Q: What does DFT-HSE06 give for the (10-11) surface of Y4Pd2Ag (R-3m) (8.4 Å film)?
A: The WF is 2.82 eV.

Q: What does DFT-HSE06 give for the (001) facet of Ag2Pd (Pnma, no. 62) (4.5 Å slab)?
A: The WF is 4.58 eV.

Task: estimate the optB88-vdW result for the (11-20) facet of HgAs2 (P-3m1, no. 164) (5.5 Å slab).
Answer: WF 4.27 eV

Q: What does DFT (LDA) give for the (010) facet of PtCa2P (Amm2, no. 38) (8.6 Å slab) (remark: doubtful)?
A: The WF is 2.42 eV.

Q: What does DFT-PBEsol give for the (010) facet of SnIrTe4 (C2/m, no. 12) (6.1 Å slab)?
A: The WF is 4.90 eV.

Task: estimate the DFT (LDA) result for the (001) facet of alpha-FeSi2 (10.2 Å slab).
Answer: WF 5.64 eV
Experiment gives FeSi2 (Cmce) a work function of 4.7 eV (film, ultraviolet photoelectron spectroscopy).

Q: What does rev-vdW-DF2 give for the (010) facet of In2IrLa (Cmcm, no. 63) (10.2 Å slab)?
A: The WF is 3.34 eV.

Task: estimate the DFT-PBEsol result for a thin film exposing the (001) face of SnCu3 (ca. 10 Å thick, outermost tin exchanged for titanium).
Answer: WF 3.80 eV

Task: estimate the DFT-r2SCAN result for the (10-11) facet of Mo6V (R-3m, no. 166) (3.7 Å slab).
Answer: WF 4.02 eV

Q: What does HLE17 give for the (100) facet of AuCo2Hf2 (P4/mbm, no. 127) (3.5 Å slab)?
A: The WF is 4.34 eV.

Task: estimate the DFT-PBEsol result for the (110) surface of Ir5Rh (Amm2) (3.5 Å film).
Answer: WF 5.14 eV

Q: What does DFT-r2SCAN give for the (110) facet of Ni4CoFe (Pmm2, no. 25) (6.0 Å slab)?
A: The WF is 4.97 eV.

Task: estimate the DFT-PBEsol result for the (100) facet of AlCuV (P4/nmm, no. 129) (7.6 Å slab).
Answer: WF 3.88 eV

Q: What does DFT (LDA) give for the (010) surface of Hf2WIrO8 (Cmm2) (10.2 Å film)?
A: The WF is 4.99 eV.

Task: estimate the DFT-HSE06 result for the (100) facet of Au3GeSb (P-1, no. 2) (8.5 Å slab).
Answer: WF 4.50 eV

Task: estimate the DFT-HSE06 result for the (100) facet of RhTa (Pmma, no. 51) (20.4 Å slab).
Answer: WF 4.47 eV

Task: estimate the WC result for the (001) surface of Ta2W (I4/mmm) (14.6 Å film).
Answer: WF 4.07 eV

Q: What does DFT-r2SCAN give for the (10-10) surface of AuPd2InSn2 (P-3m1) (4.0 Å film)?
A: The WF is 4.45 eV.

Task: estimate the DFT-PBEsol result for the (110) facet of Ga4Ir5Nb (P4/mmm, no. 123) (4.2 Å slab).
Answer: WF 4.95 eV

Q: What does r²SCAN+rVV10 give for the (110) facet of AuNiPd2 (P4/mmm, no. 123) (5.9 Å slab)?
A: The WF is 5.04 eV.

Q: What does DFT-PBEsol give for the (110) facet of AlPdZr2 (P4/mmm, no. 123) (10.6 Å slab)?
A: The WF is 3.95 eV.

Q: What does DFT-HSE06 give for the (010) facet of Mo3Nb2Ta (Cmmm, no. 65) (6.9 Å slab)?
A: The WF is 4.84 eV.

Task: estimate the DFT-PBEsol result for a (100) film of ZrMo4 (about 7 Å thick ({210} on the underlying cubic axes), with Nb for the outermost Mo).
Answer: WF 4.21 eV

Task: estimate the optB88-vdW result for the (11-20) facet of NbTiCAs (P-3m1, no. 164) (4.9 Å slab).
Answer: WF 4.09 eV

Q: What does DFT-PBEsol give for a thin film exposing the (110) face of Na2KP (roughly 8 angstroms thick, using the ordered phase's crystallographic axes, outermost sodium atoms replaced by indium)?
A: The WF is 2.30 eV.

Q: What does HSE12+SOC give for a thin film exposing the (11-20) face of ZnPd2Ba6 (thickness ≈ 8 Å, indices referred to the ordered cell) (remark: doubtful: this k-mesh is coarse for a metal)?
A: The WF is 2.20 eV.

Q: What does DFT-r2SCAN give for the (111) surface of Ni6In2C (Fm-3m) (17.3 Å film)?
A: The WF is 4.82 eV.

Q: What does HSE12s give for the (001) facet of Ag2Mg4Sr (P4_2/mnm, no. 136) (11.4 Å slab)?
A: The WF is 3.51 eV.

Q: What does optB88-vdW give for the (100) facet of RuLaGe3 (I4mm, no. 107) (8.8 Å slab)?
A: The WF is 4.07 eV.

Task: estimate the HISS result for the (110) facet of AuNiTi2 (P4mm, no. 99) (11.1 Å slab).
Answer: WF 4.44 eV

Task: estimate the DFT-r2SCAN result for the (11-20) facet of VYN2 (P6_3/mmc, no. 194) (7.7 Å slab) (remark: doubtful).
Answer: WF 2.62 eV

Q: What does DFT-HSE06 give for the (110) facet of MnTa (Pm-3m, no. 221) (12.8 Å slab) (remark: doubtful)?
A: The WF is 4.80 eV.